Simulation summary

HSE06 run on V-Ni-Ag compound VNi2Ag (space group P4/mmm) finished: average volume per atom = 12.8 Å^3/atom
r2SCAN run on kesterite-type Cu2ZnGeTe4, uniaxially strained by -1% along [100] finished: average volume per atom = 27.1 Å^3/atom
r²SCAN+rVV10 run on Lu2BiPO6 (space group R3m) finished: average volume per atom = 16.3 Å^3/atom
r²SCAN-L run on Ti-Ru-Cu compound TiRuCu (space group I4mm) finished: average volume per atom = 14.0 Å^3/atom
MACE-MPA-0 (machine-learned potential) run on InGaBP3 (space group P3m1), (0001) plane strained biaxially by +1% finished: average volume per atom = 19.7 Å^3/atom
r²SCAN+D3(BJ)-ATM+SOC run on Ba3V2O8 (space group R-3m), +0.75% uniaxial strain along [1-100] finished: average volume per atom = 15.8 Å^3/atom; vs expt.: unstrained Ba3V2O8 (R-3m): volume = 15.70 Å³/atom (diffraction)
HISS run on indium scandium yttrium antimonide (InScY4Sb6) (space group Cm) finished: average volume per atom = 35.4 Å^3/atom
SOGGA run on B2AsSb (space group R3m), uniaxially strained by +3% along [1-100] finished: average volume per atom = 16.0 Å^3/atom
HSE06 run on vacancy-ordered double perovskite Cs2ZrBr6 finished: average volume per atom = 38.5 Å^3/atom
vdW-DF3-opt1 run on Zr3SiSe (space group Cmcm), (001) plane strained biaxially by +0.8% finished: average volume per atom = 20.6 Å^3/atom
LDA run on magnesium cadmium zinc oxide (Mg2CdZn3O6) (space group P3m1), (10-10) plane strained biaxially by +0.8% finished: average volume per atom = 9.8 Å^3/atom
PBEsol run on Ni-Cu-Ga compound Ni2CuGa4 (space group I4/mmm) finished: average volume per atom = 13.5 Å^3/atom
MACE-MPA-0 (machine-learned potential) run on V-Al compound VAl (space group Cm) finished: average volume per atom = 14.4 Å^3/atom
optB88-vdW run on WGe2 (space group I4/mmm), -0.5% uniaxial strain along [110] finished: average volume per atom = 15.8 Å^3/atom
HSE06+D3 run on BeZnI4 (space group I222) finished: average volume per atom = 38.8 Å^3/atom
PET-OMat-S (machine-learned potential) run on FeCoNi2 (space group P4/mmm) finished: average volume per atom = 11.0 Å^3/atom
r2SCAN run on Mg3IrNi2In3 (space group P-62m) finished: average volume per atom = 17.0 Å^3/atom
PBEsol run on Ti2Ni2InSb (space group I-42d) finished: average volume per atom = 16.8 Å^3/atom
r2SCAN run on D022 WNi3, at p = 5 GPa finished: average volume per atom = 11.4 Å^3/atom
r²SCAN+SOC run on BaIn2TeSe3 (space group C2) finished: average volume per atom = 33.6 Å^3/atom
PET-OMat-S+D3(BJ) (machine-learned potential) run on gallium antimonide (GaSb) finished: average volume per atom = 28.8 Å^3/atom
SevenNet-l3i5+D3(BJ) (machine-learned potential) run on lithium strontium arsenide (LiSrAs) (space group P4/nmm) finished: average volume per atom = 22.4 Å^3/atom; vs expt.: LiSrAs (Pnma): volume = 23.13 Å³/atom (295 K, diffraction)
r2SCAN run on zinc zirconium oxide (Zn2ZrO4) (space group C2/m) finished: average volume per atom = 13.0 Å^3/atom
optPBE-vdW run on La2PdCuGe2 (space group P-6m2), at 1.5 GPa finished: average volume per atom = 22.6 Å^3/atom
PBEsol+SOC run on Na3ClBr2 (space group P-3m1) finished: average volume per atom = 24.7 Å^3/atom
HSE06 run on HfTiZn2 (space group P4mm) finished: average volume per atom = 17.1 Å^3/atom
PBEsol run on GeSb2Se2Te2 (space group R-3m), (10-10) plane strained biaxially by +2% finished: average volume per atom = 26.8 Å^3/atom
r2SCAN run on Cs2NaAsBr6 (space group Fm-3m) finished: average volume per atom = 34.2 Å^3/atom
PBEsol+D3 run on calcium magnesium germanide (CaMgGe) (space group F-43m) finished: average volume per atom = 24.7 Å^3/atom
PBEsol0 run on AgBSeS (space group Cc) finished: average volume per atom = 20.8 Å^3/atom
PET-OMat-S (machine-learned potential) run on Nb3IrPt2 (space group P4/mmm) finished: average volume per atom = 16.4 Å^3/atom
LDA run on MgTi2O4 (space group Fd-3m) finished: average volume per atom = 10.5 Å^3/atom